DFT results

When trigonal ZrNbSn₂S₄Se₄ in P3m1 is calculated with PET-OMat-S (machine-learned potential) (remark: doubtful: it includes the strain energy of another functional's geometry), the formation enthalpy is -0.74 eV atom⁻¹.
We ran PET-OMat-S (machine-learned potential) on rhombohedral Al₄Ga₃As₇ in R3m (R3m ordered phase, 29% dissimilar pairs) and found that its atomic volume is 23.7 Å³ per atom.
When Bi3SbTe6 in R3m (-2.4% biaxial strain in the (0001) plane, other dimensions held) is calculated with PBE+D3, the calculated smallest direct gap is 0.192 eV.
We ran SevenNet-l3i5+D3(BJ) (machine-learned potential) on orthorhombic ordered Mg₀.₈Cd₀.₂O in Immm (external pressure of 4 GPa) and found that its atomic volume is 10.0 Å³ per atom.
When CaCdO2 in P4/mmm (+3.6% biaxial strain in the (001) plane, other dimensions held) is calculated with PET-OMAD-S (machine-learned potential), the lowest zone-center optical phonon frequency (negative if imaginary) is 110.7 cm^-1.
When monoclinic CoNiSi₄ in C2/m (uniaxially strained by +3% along [001]) is calculated with PET-MAD-S 1.6 (machine-learned potential), the E_strain is 7.383 meV per atom and the stress along the uniaxial loading direction (positive for tension) is 6.203 GPa.
When monoclinic Au₂Ag₃In₅Sn₂ in Cm (-1% isotropic strain within the (001) plane) is calculated with PBEsol, the distance from Sn to its farthest first-shell neighbor is 3.545 Å.
We ran PBEsol on tetragonal zinc indium selenide (ZnIn₂Se₄) in I-4 (remark: without LO-TO splitting) and found that its maximum zone-center phonon frequency (no LO-TO splitting) is 216 cm^-1.
When LiAg3Ir2O6 in C2/m is calculated with PBE, the electronic density of states near the Fermi level (within about 0.4 eV) is 0.482 states/eV per atom, the near-EF spin polarization is -40.86 % and the highest spin moment of any atom is 0.616 Bohr magnetons.
When trigonal ordered Ge₀.₅Si₀.₅C in P3m1 (+2.4% isotropic strain within the (11-20) plane) is calculated with PBEsol (remark: without LO-TO splitting), the maximum zone-center phonon frequency (no LO-TO splitting) is 745 cm^-1.
When rhombohedral ordered Mg₀.₇₅Zn₀.₂₅O in R-3m is calculated with MACE-MPA-0 (machine-learned potential), the elastic stiffness c44 is 74.18 GPa.
We ran PBEsol on cubic barium titanate (uniaxially strained by -0.5% along [110]) and found that its me* is 0.57 mₑ. Experiment gives unstrained BaTiO3 (P4mm) an electron mass of 6.5 m_e.
When orthorhombic ordered AgTa₀.₅Nb₀.₅O₃ in Amm2 is calculated with revPBE, the me* is 0.72 mₑ.
When Hg2PCl in P3m1 (on the lattice of Cd2PCl) is calculated with PBEsol (remark: doubtful), the ⟨vF⟩ is 3.997 10⁵ m/s.
We ran PBEsol on tetragonal LaFe₂Pb₂ in I4/mmm and found that its total magnetic moment per atom is 1.04 μB per atom.
When trigonal ordered InSe₀.₇₅S₀.₂₅ in P3m1 is calculated with PBE+D3(BJ), the calculated band gap Eg is 0.41 eV.
We ran PBE on rhombohedral YTlSSe in R3m and found that its directionally averaged hole effective mass (harmonic mean) is 0.312 mₑ.
We ran PBEsol on InAlAs2 in Pmn21 and found that its calculated band gap Eg is 0.59 eV.
We ran PBE on 4H-germanium in P6₃/mmc (-3% isotropic strain within the (0001) plane) (remark: without LO-TO splitting) and found that its maximum zone-center phonon frequency (no LO-TO splitting) is 299 cm^-1. Experimentally, unstrained Ge (diamond type, Fd-3m) has a highest zone-centre phonon of 301 cm⁻¹ (Raman scattering).
When monoclinic Ti₂NbCo₄Al₅ in Pm (-0.75% isotropic strain within the (100) plane) is calculated with PBEsol, the electronic density of states near the Fermi level (within about 0.4 eV) is 0.781 states/eV per atom, the E_strain is 1.224 meV per atom and the average in-plane stress (σxx + σyy)/2 (tensile > 0) is -2.076 GPa.
When tetragonal iron selenide (FeSe) in P4/nmm is calculated with rev-vdW-DF2 (remark: not the ground state; doubtful), the atomic volume is 18.1 Å³ per atom. Experiment gives FeSe (P4/nmm) a volume of 19.68 Å³/atom (293 K, diffraction).
We ran HSE06@PBE on CsCNSe in Pnma and found that its calculated band gap Eg is 4.86 eV.
When rhombohedral ordered K₀.₅Li₀.₅NbO₃ in R3 (-3% isotropic strain within the (0001) plane) is calculated with PBE, the unit-cell edge length a is 5.196 Å, the length of lattice vector c is 19.23 Å, the volumetric mass density is 3.633 g/cc, the mean NN distance is 1.966 Å, the minimum first-shell distance around K is 2.693 Å and the distance from K to its farthest first-shell neighbor is 2.829 Å.
When cubic YHg in Pm-3m is calculated with PET-OMat-S (machine-learned potential), the atomic volume is 25.8 Å³ per atom. Experimentally, it has a volume of 24.92 Å³/atom (diffraction).